ordered GaAs0.75P0.25 in P-43m was studied in WC, where its formation energy equals -0.32 eV per atom.
Within MACE-MPA-0+D3(BJ) (machine-learned potential), an isolated sheet of ZnTiO2Cl2 in Pmm2 (1-layer slab) is found to have a formation energy of -2.10 eV per atom.
tetragonal GeO2 was studied in r2SCAN (remark: doubtful: it includes the strain energy of another functional's geometry), where its formation energy equals -1.80 eV per atom. Experimentally, GeO2 (P42/mnm) has a formation enthalpy of -580.1 kJ/mol (298.15 K).
ordered Cs2Sn0.5Ge0.5I3.5Cl2.5 in P1 was studied in PBEsol, where its formation energy equals -1.26 eV per atom.
Within LDA, Hf2NbZr2N5 in C2/m (remark: doubtful: it includes the strain energy of another functional's geometry) is found to have a formation energy of -2.01 eV per atom.
ordered CdS0.75Te0.25 in Amm2 was studied in PBE, where its formation energy equals -0.55 eV per atom.
Within optB88-vdW, LaIrGe3 in I4mm (remark: doubtful: it includes the strain energy of another functional's geometry) is found to have a formation energy of -0.61 eV per atom.
SnGeSi10 in Pm was studied in MACE-MPA-0 (machine-learned potential), where its formation energy equals 0.04 eV per atom.